Calculated properties

Sc2AgGeN4 (space group P-6m2), sheared by +0.75% between the [0001] and [11-20] axes
functional: GGA-PBEsol
remark: doubtful
density of states within about 0.2 eV of the Fermi level: 0.202 states/eV per atom

PdCo2Ni (space group Pmm2)
functional: GGA-PBEsol
net moment: 1.17 μB per atom

Cs2Li3MnO4 (space group Ibam)
functional: PBE+U
volume: 15.7 Å³ per atom

hexagonal YH3O3
functional: GGA-PBE
volume: 8.8 Å³ per atom
measured: volume 8.59 Å³/atom (diffraction)

rhombohedral Al4C3 (space group R-3m), +1.6% (0001) biaxial strain, out-of-plane dimension fixed
functional: PW91
remark: doubtful
mean electron mass: 0.34 electron masses

ordered Sn0.5Ge0.25Si0.25O2 (space group P2)
functional: r2SCAN meta-GGA
energy of formation: -2.05 eV per atom

In3GaSe3S (space group P3m1), at 4 GPa
functional: r2SCAN+D3(BJ)
lowest optical phonon at the zone centre (negative if imaginary): 28.50 cm⁻¹

MoReP2 (space group P-3m1)
functional: GGA-PBE
bulk modulus: 233 GPa

CsPbI3 (space group Pm-3m)
functional: r2SCAN+D3(BJ)
elastic constant C44: 4.44 GPa
Poisson's ratio (Hill average): 0.296
longitudinal speed of sound in a polycrystal: 2.444 km/s
transverse speed of sound in a polycrystal: 1.316 km/s
elastic Debye temperature: 119.0 K

Ge2SbGaTe5 (space group P3m1), biaxially strained by -0.75% in the (0001) plane
functional: DFT-LDA
volume: 27.1 Å³ per atom

VReS2Te2 (space group P-6m2)
functional: PET-OMat-S (machine-learned potential)
remark: doubtful: it includes the strain energy of another functional's geometry
energy of formation: -0.30 eV per atom

LiNiAl2 (space group Fm-3m), 2 GPa
functional: MS2
volume: 12.3 Å³ per atom